DFT results

orthorhombic iodine by PBE0 -> cell volume per atom 49.0 Å^3/atom; vs observed: volume 42.63 Å³/atom (diffraction)
B1 quicklime by HSE -> computed bandgap 5.32 eV; vs observed: band gap 6.9 eV (rocksalt)